| compound | symmetry | system | method | remark | calculated Eg [eV] | measured |
|---|---|---|---|---|---|---|
| galena (PbS) | Fm-3m | - | PBEsol0 | - | 1.45 | band gap = 0.41 eV (cubic, 298 K) |
| K₃TiF₇ | P4/mbm, #127 | - | DFT-PBEsol | - | 3.33 | - |
| CsKFCl | P4/mmm | - | HSE06@PBE | - | 6.13 | - |
| NaLiNb2O6 | R3 | - | HSE06@PBE | - | 5.13 | - |
| ferroelectric LiNbO₃ | - | under biaxial strain of -1% in the (101̄0) plane | HSE06@PBE | - | 5.44 | unstrained LiNbO3 (R3c): band gap = 3.97 eV (optical absorption edge) |
| beta-tin-type InSb | I-4m2 | +1% biaxial strain in the (001) plane | WC | - | 0.00 | unstrained InSb (cubic, F-43m): band gap = 0.18 eV (300 K) |
| InBSb₂ | P3m1, #156 | - | SCAN | - | 0.00 | - |
| karrooite (MgTi₂O₅) | Cmcm, #63 | +2% biaxial (100) strain at constant perpendicular cell length | DFT-PBE | - | 2.73 | unstrained MgTi2O5 (pseudobrookite, Cmcm): band gap = 3.4 eV |
| β-BeO | - | under biaxial strain of +1% in the (001) plane | GW (G₀W₀@PBE) | - | 9.80 | unstrained BeO (wurtzite, P63mc): band gap = 10.6 eV |
| LiO₄I | I4₁/a, #88 | - | GW (G₀W₀@PBE) | - | 3.54 | - |
| AgTe | Pnma | - | HSE06@PBE | - | 0.79 | band gap = 0.73 eV (orthorhombic) |
| MgSc₂Si₂O₈ | P3̄c1, #165 | - | DFT-PBE | - | 4.86 | - |
| CdTeMoO₆ | P4̄2₁m, #113 | under biaxial strain of -1.2% in the (001) plane | HSE06@PBE | doubtful: the k-points may have missed a band edge, or a crossing of bands | 4.57 | unstrained CdTeMoO6 (tetragonal, P-421m): band gap = 3.59 eV |
| HfNbO₄ | Pc, #7 | with the lattice vectors of HfVO₄ | DFT-PBE | - | 0.00 | - |
| GaAlAs2 | Cm | R3m order | HSE06@PBE | - | 1.36 | - |
| Be₃ZnO₄ | Pm, #6 | - | DFT (LDA) | - | 3.89 | - |
| BaSrZrTiO₆ | Pmm2, #25 | - | vdW-DF-cx | - | 2.33 | - |
| ferruccite (NaBF4) | Cmcm | - | DFT-HSE06 | - | 10.33 | - |
| zinc-blende SiGe | - | - | DFT-HSE06 | - | 1.12 | Si0.5Ge0.5 (alloy, amorphous): optical gap = 1.45 eV (film, hydrogenated a-Si,Ge:H, about 50 at.% Ge, glow discharge, Tauc plot) |
| WMoO₆ | P4cc, #103 | under biaxial strain of -0.8% in the (001) plane | HSE06@PBE | - | 2.53 | - |
| cubic PbTiO₃ | - | - | GW (G₀W₀@PBE) | - | 2.82 | - |
| Hf3ScTi4Si8 | Pm | +2.4% biaxial strain in the (001) plane | DFT-PBEsol | - | 0.00 | - |
| CdMnTe₂ | R3m, #160 | - | DFT-HSE06 | not the ground state | 1.49 | CdMnTe2 (alloy, F-43m): band gap = 2.2 eV (293 K, optical absorption edge) |
| GeSiO₄ | Cmmm, #65 | under biaxial strain of +2% in the (100) plane | GW (G₀W₀@PBE) | - | 4.84 | - |